DFT results

According to G0W0 with the Bethe-Salpeter equation (from r2SCAN), Zn2Ti3O8 (P63mc) (remark: estimated for the indirect exciton, with the direct one at 3.85 eV) has a calculated G0W0+BSE optical gap of 3.77 eV.
At the G0W0 with the Bethe-Salpeter equation (from r2SCAN) level, monoclinic Ca₂Ti₃O₈ (C2/m, monoclinic) (remark: estimated for the indirect exciton, with the direct one at 4.27 eV) shows a calculated G0W0+BSE optical gap of 4.09 eV.
According to G0W0 with the Bethe-Salpeter equation (from r2SCAN), monoclinic zinc diazide (C2, monoclinic) has a calculated G0W0+BSE optical gap of 4.41 eV, an energy of the lowest-lying direct excitonic state at the G₀W₀+BSE level of 4.41 eV and a calculated binding energy of the exciton associated with the optical gap of 2.29 eV.
According to G0W0 with the Bethe-Salpeter equation (from r2SCAN), orthorhombic aluminium tetraoxycarbide (Cmc2₁, orthorhombic) (remark: estimated for the indirect exciton, with the direct one at 5.84 eV) has a calculated G0W0+BSE optical gap of 5.69 eV.
According to G0W0 with the Bethe-Salpeter equation (from r2SCAN), cubic perovskite BZO (remark: estimated for the indirect exciton, with the direct one at 5.14 eV) has a calculated G0W0+BSE optical gap of 4.83 eV. When it is measured, the band gap is 5.3 eV (cubic perovskite).
At the G0W0 with the Bethe-Salpeter equation (from r2SCAN) level, tetragonal BaNdGaO₄ (I4mm, tetragonal) (remark: estimated for the indirect exciton, with the direct one at 5.08 eV; 4f levels left out) shows a calculated G0W0+BSE optical gap of 4.86 eV.
At the G0W0 with the Bethe-Salpeter equation (from r2SCAN) level, orthorhombic Rb₂PdO₂ (Immm, orthorhombic) (remark: estimated for the indirect exciton, with the direct one at 2.05 eV) shows a calculated G0W0+BSE optical gap of 1.82 eV.
According to G0W0 with the Bethe-Salpeter equation (from r2SCAN), rhombohedral lead metagermanate (R3̄, rhombohedral) (remark: estimated for the indirect exciton, with the direct one at 4.42 eV) has a calculated G0W0+BSE optical gap of 4.23 eV. In experiments on PbGeO3 (phase not stated), the optical gap is 3.94 eV (powder, nanostructure, flower-like microstructures of nanorods 100-300 nm wide, optical absorption edge).
At the G0W0 with the Wannier-Mott model (from r2SCAN) level, tetragonal Sr₄As₂O (I4/mmm, tetragonal) (remark: with the binding by the Wannier-Mott model) shows a calculated G0W0+BSE optical gap of 2.37 eV and an energy of the lowest-lying direct excitonic state at the G₀W₀+BSE level of 2.43 eV.
At the G0W0 with the Bethe-Salpeter equation (from r2SCAN) level, trigonal caesium tellurite (P321, trigonal) (remark: estimated for the indirect exciton, with the direct one at 4.49 eV) shows a calculated G0W0+BSE optical gap of 4.28 eV.
According to G0W0 with the Bethe-Salpeter equation (from r2SCAN), Sc2TiO5 (Cmc21) has a calculated G0W0+BSE optical gap of 4.62 eV, an energy of the lowest-lying direct excitonic state at the G₀W₀+BSE level of 4.66 eV and a calculated binding energy of the exciton associated with the optical gap of 0.90 eV.
According to G0W0 with the Wannier-Mott model (from r2SCAN), orthorhombic magnesium germanium nitride (Pna2₁, orthorhombic) (remark: with the binding by the Wannier-Mott model) has a calculated G0W0+BSE optical gap of 4.55 eV and an energy of the lowest-lying direct excitonic state at the G₀W₀+BSE level of 4.55 eV. Experiment gives MgGeN2 (Pna21) a band gap of 4.28 eV (film, optical transmittance).